DFT results

manganese(IV) oxide (space group Pnnm, #58) by AM05 => total magnetic moment per atom 0.00 μB/atom
ScGd₃O (space group Pm-3m, #221), at 1.5 GPa by HSE06 hybrid DFT (remark: not the ground state) => total magnetic moment per atom 4.93 μB/atom
monoclinic wolframite-type copper(II) tungstate (space group P2/c, #13), +3% biaxial strain in the (010) plane, other dimensions held by DFT-LDA (remark: not the ground state) => total magnetic moment per atom 0.14 μB/atom
silver iron disulfide (space group I-4, #82) by r2SCAN+rVV10 => total magnetic moment per atom 0.00 μB/atom
MnTe (space group Cmc21), +1.6% uniaxial strain along [100] by optB88-vdW+U => total magnetic moment per atom 0.00 μB/atom
FeBe3 (space group P4/mmm), +1.6% uniaxial strain along [110], other dimensions held by r2SCAN+SOC (remark: not the ground state) => total magnetic moment per atom 0.00 μB/atom
Cu₂PdCoN (space group P4/mmm, #123) by DFT-LDA => total magnetic moment per atom 0.21 μB/atom
TaWV2S8 (space group Pmm2), +2.4% biaxial strain in the (010) plane by rVV10 => total magnetic moment per atom 0.16 μB/atom
InCdMoF₆ (space group P312, #149) by CAM-B3LYP => total magnetic moment per atom 0.33 μB/atom
TaFeIr2 (space group I-4m2), on the lattice of CrFeIr2 by HSE06 hybrid DFT => total magnetic moment per atom 0.86 μB/atom
NiMoFe₂Ta₂ (space group C2/m, #12) by DFT (PBEsol) => total magnetic moment per atom 0.13 μB/atom
full-Heusler AlCo₂Mn by r2SCAN meta-GGA => total magnetic moment per atom 1.04 μB/atom [expt.: net moment 1 μB/atom (at 4.2 K, by magnetometry, on a polycrystal)]